When trigonal Zn4Mg2Se3Te3 in P3m1, No. 156 is calculated with r2SCAN (remark: doubtful: it includes the strain energy of another functional's geometry), the ΔE_f is -0.8 eV/atom.
When a 2D form of GaN is calculated with PBEsol, the valence band maximum below the vacuum level is 5.4 eV.
When K6CO in P-6m2 is calculated with r2SCAN (remark: doubtful: it includes the strain energy of another functional's geometry), the ΔE_f is 0.3 eV/atom.
We ran PBEsol on tetragonal Al2Ga2PAs3 in P-4m2, No. 115 and found that its direction-averaged hole mass m_h (harmonic mean) is 0.193 m0.
When monoclinic AlIn4PAs4 in Cm, No. 8 (-1% biaxial strain in the (010) plane) is calculated with PET-OMAD-S (machine-learned potential), the E_strain is 1.871 meV/atom and the mean in-plane stress σ_∥ (positive = tensile) is -1.128 GPa.
When rhombohedral LiAsO3 in R-3c, No. 167 is calculated with mBJ, the electron band mass is 0.62 m0.
We ran vdW-DF-cx on rhombohedral AlZnScO4 in R3m, No. 160 (-3% biaxial strain in the (0001) plane) and found that its electron band mass is 0.43 m0.
We ran PET-OMat-S (machine-learned potential) on orthorhombic MgCaNH in Imma, No. 74 and found that its ΔE vs. I-4m2 order is -93.97 meV/atom.
When B4AlNAs4 in R3m is calculated with PBEsol, the ΔE_f is -0.2 eV/atom.
When hafnon (HfSiO4) (+1.5% shear strain between [110] and [001]) is calculated with PET-OMAD-S (machine-learned potential), the E_strain is 0.806 meV/atom and the shear stress σ_s is 1.616 GPa.
When monoclinic Ti4S5TeSe2 in Cm, No. 8 is calculated with LDA (remark: doubtful: it includes the strain energy of another functional's geometry), the ΔE_f is -1.2 eV/atom.
When trigonal W4SSe7 in P3m1, No. 156 (-1% uniaxial strain along [11-20]) is calculated with MACE-MPA-0+D3(BJ) (machine-learned potential), the E_strain is 1.244 meV/atom and the uniaxial stress (tension positive) is -1.993 GPa.
We ran MACE-MPA-0 (machine-learned potential) on trigonal MoCrN2 in P-3m1, No. 164 (P-3m1 order with 25% unlike pairs) (remark: doubtful: the cells may differ in a second way, such as a distortion that only some of them made, so their differences needn't come from the stated change) and found that its V/N is 9 A^3/atom.
When rhombohedral FeMgO2 in R-3m, No. 166 is calculated with PBE (remark: doubtful: it includes the strain energy of another functional's geometry), the ΔE_f is -1.9 eV/atom.
When monoclinic Sn2TiZrS8 in P2/m, No. 10 (+0.8% biaxial strain in the (001) plane) is calculated with PBE+D3(BJ), the density of electronic states g(E) within roughly 0.4 eV on either side of the Fermi level is 0.168 states/eV per atom, the E_strain is 1.068 meV/atom and the mean in-plane stress σ_∥ (positive = tensile) is 1.102 GPa.
When rhombohedral Ag2I3 in R-3c, No. 167 (on the lattice of Ag2Br3) is calculated with r2SCAN, the average nearest-neighbor distance is 2.829 Å and the average I-site bond length (4 nearest neighbors) is 2.840 Å.
When tetragonal GaInMg in I-4m2, No. 119 is calculated with PBE+D3(BJ), the density of electronic states g(E) within roughly 0.2 eV on either side of the Fermi level is 0.440 states/eV per atom and the mean Fermi velocity ⟨v_F⟩ is 12.32 10⁵ m/s.
When monoclinic Ge2Bi2Te5 in Cm, No. 8 (-0.8% biaxial strain in the (001) plane) is calculated with PET-OMat-S (machine-learned potential), the V/N is 34 A^3/atom.
As measured, SiC (R3m) has a volume of 10.36 Å³/atom (diffraction). We ran GFN1-xTB (tight binding) on hexagonal SiC in P63/mmc, No. 194 and found that its V/N is 10 A^3/atom.
We ran PBE0@PBE on rhombohedral Li2HCl in R-3m, No. 166 (+3% uniaxial strain along [1-100], other dimensions held) and found that its theoretical electronic band gap is 5.6 eV.
We ran SevenNet-l3i5 (machine-learned potential) on tetragonal GeSiS4 in I-4, No. 82 (remark: without LO-TO splitting) and found that its top zone-centre optical mode is 476 1/cm.
When CsCl-type CuZr (+1.5% biaxial strain in the (001) plane, other dimensions held) is calculated with PBE+SOC, the density of electronic states g(E) within roughly 0.2 eV on either side of the Fermi level is 1.438 states/eV per atom and the mean Fermi velocity ⟨v_F⟩ is 2.842 10⁵ m/s.
We ran PBE on trigonal MgPb2S2Se in P3m1, No. 156 and found that its electron band mass is 0.27 m0.
When monoclinic GeSi3 in C2/m, No. 12 (+1.5% uniaxial strain along [100], other dimensions held) is calculated with GFN1-xTB (tight binding), the E_strain is 2.339 meV/atom and the uniaxial stress (tension positive) is 2.188 GPa.